* 2H-WS$_{2}$, isolated sheet, 4 layers: LDA E$_{vac}$ − E$_{CBM}$ 4.29 eV [experiment: WS2 (R3m): electron affinity 3.62 eV (film, 1 layer, inverse photoemission with UPS)]
* SnBiSbTe$_{4}$ in No. 12, isolated sheet, 2 layers: PBE effective mass of electrons 0.10 m_0
* ordered BiBr$_{1.5}$I$_{1.5}$ in No. 8, isolated sheet, 1 layer: PBE0@PBE theoretical direct band gap 4.308 eV
* ordered Cd$_{0.5}$Zn$_{0.5}$O in No. 160, As$_{O}$ (next to 3 Cd and 1 Zn), 1 in 14: PBE theoretical occupied-unoccupied gap 0.000 eV